Computed values

Ge₄SSe₃, substitutional iodine on the sulfur site (I_{S}) in a sheet, site fraction 1/4 / PBE / WF: 4.13 eV
HfZrN₂ (hafnium zirconium nitride) (Pmmn), (001) slab, film thickness 5.5 Å / r2SCAN / DOS within ~0.2 eV of EF: 0.321 states/eV per atom
Ca₂SbCl(112̄0) surface (P3m1), film thickness 4.6 Å / PBEsol / ionization energy: 4.22 eV
TiSn2S3Se3 (R3), sheet, 2 layers / LDA (remark: doubtful) / WF: 6.19 eV
Tl₂ClI (Amm2), two-dimensional structure, number of layers: 2 / HSE06@PBE / calculated energy gap: 2.22 eV
Hf4Si4P2ICl (I4mm) / PBE (remark: doubtful: it relaxed to a cell whose proportions differ from the given one's by over 8%) / volume per atom: 19.2 Å^3/atom
AgCdIn intermetallic (Fmmm), (110) slab, film thickness 7.0 Å / AM05 (remark: doubtful) / DOS within ~0.2 eV of EF: 0.428 states/eV per atom
PtCu2 (P-3m1), (11-20) surface, 4.0 Å film / PBEsol (remark: doubtful: it includes the strain energy of another functional's geometry) / specific surface energy: 2.15 J m⁻²
Ga3As2Sb (P3m1), Sn substituting for Sb (site 1 of 2), 1 in 6 / PBEsol (remark: doubtful) / total magnetic moment per cell: 0.337 Bohr magnetons / maximum site-projected spin moment: 0.056 Bohr magnetons
HfTiV2Zn12 (I4/mmm) / PBE / mass density: 7.793 g cm⁻³ / mean distance to the closest neighbouring atom: 2.714 angstrom / lattice constant a: 5.523 angstrom / cell parameter along the c axis: 15.54 angstrom / average distance d_avg from Ti to the 12 nearest atoms: 2.781 angstrom / average distance d_avg from Hf to the 12 nearest atoms: 2.809 angstrom
VPtSi (vanadium platinum silicide) (F4̄3m), neutral vanadium vacancy (Vac_{V}), 24-atom host supercell, chemical potentials taken from the elemental phases / rev-vdW-DF2 (remark: doubtful: it includes the strain energy of another functional's geometry) / formation energy E_f: 0.03 eV
Au₂O₃ (gold oxide) (Fdd2) / SevenNet-0 (machine-learned potential) / volume per atom: 14.2 Å^3/atom [experimental value: volume 12.95 Å³/atom (diffraction)]